Calculated properties

Q: What does DFT-PBEsol give for NbMoCo₆ (P6̄m2)?
A: The density is 9.975 g/cm³, the mean distance to the nearest neighbour is 2.454 Å, the lattice constant a is 5.069 Å, the lattice constant c is 4.059 Å and the mean distance from the Mo site to its 12 nearest neighbours is 2.532 Å.

Task: estimate the DFT (LDA) result for Pt₅AlP (P4/mmm) (in the Pt₅InP lattice).
Answer: density of states within about 0.2 eV of the Fermi level 0.165 states/eV per atom

Q: What does PET-OMAD-S (machine-learned potential) give for ordered Hf₀.₇₅Ti₀.₂₅NiSn (P4̄3m)?
A: The volume is 18.0 Å³ per atom.

Q: What does DFT-PBEsol give for CsAu₃Te₂ (P3̄m1) (in the CsAu₃Se₂ lattice)?
A: The calculated smallest direct gap is 1.331 eV.

Q: What does PET-OMAD-S (machine-learned potential) give for B₄P₃N (Cm)?
A: The volume is 10.1 Å³ per atom.

Task: estimate the DFT-PBEsol result for InAlP2 (P3m1) (-1.5% biaxial strain in the (0001) plane).
Answer: strain normal to the (0001) plane 0.821 %

Q: What does DFT (LDA) give for LiRuIn2 (Fm-3m)?
A: The volume is 16.0 Å³ per atom.
When LiRuIn2 (Fm-3m) is measured, the volume is 16.69 Å³/atom (diffraction).

Task: estimate the PET-OMat-S (machine-learned potential) result for α-quartz GeO2 (P3221) (remark: without LO-TO splitting).
Answer: highest zone-center phonon frequency 886 cm⁻¹
When it is measured, the highest zone-centre phonon is 960 cm⁻¹ (Raman).

Task: estimate the DFT-PBE result for AlB2-type scandium diboride (P6/mmm) (pressure: 3 GPa).
Answer: density of states within about 0.2 eV of the Fermi level 0.306 states/eV per atom and mean Fermi velocity 6.010 10⁵ m/s

Task: estimate the rev-vdW-DF2 result for CsCl-type rhodium aluminide (pressure: 6 GPa).
Answer: density of states within about 0.2 eV of the Fermi level 0.247 states/eV per atom and mean Fermi velocity 5.707 10⁵ m/s

Task: estimate the r2SCAN+D3(BJ) result for zincblende aluminium phosphide (pressure: 1.5 GPa).
Answer: volume 20.0 Å³ per atom

Task: estimate the DFT (r2SCAN) result for ordered Ga₀.₅Al₀.₅P (P3m1) (-1% isotropic strain within the (0001) plane).
Answer: volume 20.3 Å³ per atom

Task: estimate the MEAM (force field) result for hcp titanium.
Answer: lowest optical phonon at the zone centre (negative if imaginary) 170.4 cm⁻¹

Task: estimate the DFT (LDA) result for Cs4ClF3 (Pm-3m) (remark: doubtful: the cell and its end members may not have kept one structure).
Answer: energy of mixing from CsF and CsCl in the Fm-3m structure 113.1 meV/atom

Q: What does DFT (r2SCAN) give for KNa₂CuO₂ (I4mm) (pressure: 8 GPa) (remark: doubtful)?
A: The mean electron effective mass is 1.05 electron masses.

Q: What does PET-OMAD-S (machine-learned potential) give for Cu3Au-type HfIr₃ (+2.4% isotropic strain within the (001) plane) (remark: without LO-TO splitting)?
A: The highest zone-center phonon frequency is 168 cm⁻¹.